Bi3SbTe6 (Pm) by PBE+D3(BJ) → mean atomic volume 33.2 A^3/atom
wurtzite AlN (P63mc) by PET-OMAD-S+D3(BJ) (machine-learned potential) → mean atomic volume 10.3 A^3/atom [experiment: volume = 10.43 Å³/atom (diffraction)]
Ga2SbP (P-4m2) by PET-MAD-S 1.6 (machine-learned potential) → mean atomic volume 24.3 A^3/atom
Ni3RuSi8 (Pm-3m) by GFN1-xTB (tight binding) → mean atomic volume 15.1 A^3/atom
K2PtC2 (P-3m1) by MACE-MPA-0 (machine-learned potential) → mean atomic volume 24.4 A^3/atom
Sn2Si3Ge5 (Imm2) by DFT (PBEsol) → mean atomic volume 23.8 A^3/atom
Ta4NbMo3C6 (Pm) by PET-OMat-S (machine-learned potential) → mean atomic volume 12.0 A^3/atom
MgHf2O5 (Cmcm) by MACE-MPA-0 (machine-learned potential) → mean atomic volume 13.6 A^3/atom
strontium (Im-3m) by DFT (PBEsol) → mean atomic volume 50.9 A^3/atom [experiment: Sr (Fm-3m): volume = 56.32 Å³/atom (diffraction)]
B2 TiZn by DFT (PBE) → mean atomic volume 15.6 A^3/atom
Eu2Pt2Al5Ga (Amm2) by MACE-MPA-0 (machine-learned potential) → mean atomic volume 20.1 A^3/atom
Cu5Ag3 (I4/mmm) by WC → mean atomic volume 13.6 A^3/atom
TiVGeSi3 (C2) by PET-OMat-S (machine-learned potential) → mean atomic volume 14.0 A^3/atom
TiGeSi (P21/c) by DFT (PBEsol) → mean atomic volume 14.7 A^3/atom
In2Al3P5 (Imm2) by MACE-MPA-0 (machine-learned potential) → mean atomic volume 22.9 A^3/atom
HfSnO4 (I41/amd) by DFT (PBE) → mean atomic volume 13.3 A^3/atom